Computed values

At the GGA-PBEsol level, Ba₂CaB₂Se₅S (P1) shows a mean atomic volume of 26 A^3/atom.

According to optPBE-vdW, Ti3TaZn2 (P-3m1) (on the lattice of Ti3TaSn2) has a near-Fermi-level density of states (DOS, window half-width ≈ 0.2 eV) of 1.533 states/eV per atom.

At the mBEEF level, MgCuO₂ (Cmme) (uniaxial strain ∥ [010]: -1.5%) shows a near-Fermi-level density of states (DOS, window half-width ≈ 0.2 eV) of 0.252 states/eV per atom.

As measured, Pd (Fm-3m) has a plasma energy of 6.5 eV (crystalline, Drude range up to 0.16 eV, damping 0.16 eV, optical). According to rMS-RPBEl, Pd (Fm-3m) has a near-Fermi-level density of states (DOS, window half-width ≈ 0.2 eV) of 2.129 states/eV per atom, an average electron speed at the Fermi level of 3.019 10⁵ m/s, an orientationally averaged unscreened plasma frequency of 7.438 eV and a ⟨ρλ⟩ (orientational average) of 4.302 10⁻¹⁶ Ω m².

According to BEEF-vdW, La4SnGe3 (Cm) (remark: doubtful: it includes the strain energy of another functional's geometry) has a mixing enthalpy with respect to Cmcm LaSn and Cmcm LaGe of 20.84 meV atom⁻¹.

At the HSE level, MgCu₂Se₂ (P3̄m1) shows a lowest zone-center optical phonon frequency (negative if imaginary) of 88.93 cm^-1.

According to GGA-PBEsol, SrAu₂Sn (R3̄m) (remark: doubtful) has an intraband plasma frequency ω_p (E ∥ c) of 2.793 eV and a ρ_0 × λ (∥ c) of 42.43 10⁻¹⁶ Ω m².

According to PET-OMAD-S (machine-learned potential), TiZrSnC (P6̄m2) has a bulk elastic modulus of 126 GPa.

At the MACE-MPA-0 (machine-learned potential) level, NaCuC₂ (P4/mmm) shows a mean atomic volume of 18 A^3/atom.

According to AM05, Sc₇In (Fm3̄m) (remark: without LO-TO splitting) has a maximum zone-center phonon frequency (no LO-TO splitting) of 230 cm^-1.

According to PET-OMat-S (machine-learned potential), Rb₂CdO₂ (I4/mmm) has a bulk elastic modulus of 23 GPa.

According to GGA-PBEsol, ZrPd2Cu (I4/mmm) has a lowest zone-center optical phonon frequency (negative if imaginary) of 140.5 cm^-1, a phonon resistivity ρ_ph perpendicular to c at T = 300 K of 10.08 uOhm cm, a phonon contribution to the c-axis resistivity at 300 K of 10.42 uOhm cm, a λ_e-ph of 0.172 and an electron mean free path λ (300 K) of 14.23 nm.

At the DD-RSH-CAM level, Rb₂PtSe₂ (Immm) (using the Rb₂PtS₂ cell parameters) shows a computed electronic band gap of 2.7 eV.

According to PET-OMat-S (machine-learned potential), BeAl₂SiN₄ (I4̄2m) has an elastic constant C44 of 191.2 GPa, a ν (Hill average) of 0.218, a longitudinal sound velocity v_l (polycrystalline) of 11.10 km s⁻¹, a polycrystalline transverse sound velocity of 6.663 km s⁻¹ and a θ_D^el of 1033 K.

At the HSE level, Ti₄Ni₄In₂BiSb (I4̄) ((001) biaxial strain, ε = -0.5%) shows an a of 5.883 angstrom, a length of lattice vector c of 11.90 angstrom, a density of 7.957 g/cm³, a mean nearest-neighbour (NN) spacing of 2.532 angstrom, a minimum first-shell coordination distance d_min of Ti of 2.505 angstrom and a longest Ti bond length in the first coordination shell of 3.045 angstrom.

According to PET-OMAD-S (machine-learned potential), NbPtGa (F4̄3m) has a longitudinal sound velocity v_l (polycrystalline) of 4.781 km s⁻¹, a polycrystalline transverse sound velocity of 2.429 km s⁻¹ and a θ_D^el of 309.1 K.

According to r²SCAN, PbTi2SnO6 (Amm2) (+2.4% biaxial strain in the (001) plane) has a computed electronic band gap of 1.4 eV.

At the r²SCAN+rVV10 level, Ba₂Pt (R3̄m) shows a mean atomic volume of 44 A^3/atom.

According to MACE-MPA-0 (machine-learned potential), Sr2LaSbO6 (C2/m) has a mean atomic volume of 16 A^3/atom.

At the GGA-PBEsol level, In₇P₅Sb₂ (R3m) (remark: without LO-TO splitting) shows a maximum zone-center phonon frequency (no LO-TO splitting) of 313 cm^-1.

As measured, unstrained ZnS (F-43m) has a highest zone-centre phonon of 278 cm⁻¹ (at 16 K, by Raman scattering). According to PET-MAD-S 1.6 (machine-learned potential), zinc-blende ZnS (+1.6% biaxial (110) strain at constant perpendicular cell length) (remark: without LO-TO splitting) has a maximum zone-center phonon frequency (no LO-TO splitting) of 264 cm^-1.

At the PET-MAD-S 1.6+D3(BJ) (machine-learned potential) level, Ba₃CaTe₄ (Cmmm) (+2% biaxial (001) strain at constant perpendicular cell length) shows a ΔE vs. the undeformed cell of 7.849 meV atom⁻¹ and an average in-plane normal stress (+ tensile, − compressive) of 1.491 GPa.

At the B1WC level, Ag₂GeTe₂S (Cmc2₁) (pressure: 1 GPa) shows a computed electronic band gap of 0.8 eV.

According to HSE, Rb₂Na₂HgAs₂ (R3̄m) has a lowest zone-center optical phonon frequency (negative if imaginary) of 29.30 cm^-1.